First-principles data

Compound & Space group & Case & Method & Remark & Result & experiment \\
\hline
orthorhombic AuTi$_{5}$ & Cmmm & - & DFT-HSE06 & - & N(E) within ~0.2 eV of E$_{F}$ 0.796 states/eV per atom & - \\
cubic TiCaF$_{6}$ & Fm$\bar{3}$m & - & r2SCAN-L & - & atomic volume 17.5 Å³/atom & TiCaF6 (R-3m): volume 16.99 Å³/atom (diffraction) \\
orthorhombic AlGaN$_{2}$ & Pmmn & -2% biaxial strain in the (100) plane & DFT-PBEsol & - & strain-induced change in total energy 14.24 meV/atom; avg. in-plane stress (+ = tension) -13.17 GPa & - \\
rhombohedral Cu$_{3}$InO$_{2}$ & R$\bar{3}$m & - & DFT-PBEsol & doubtful & c-axis length 9.730 angstrom; shortest O nearest-neighbour distance 1.832 angstrom; longest O–X distance (X = first-shell neighbor) 1.832 angstrom & - \\